Computed values

beta-tetraphosphorus pentasulfide was studied in r2SCAN+D3(BJ), where its mean atomic volume equals 23 Å³/atom. Experimentally, P4S5 (P21/m) has a volume of 23.20 Å³/atom (diffraction).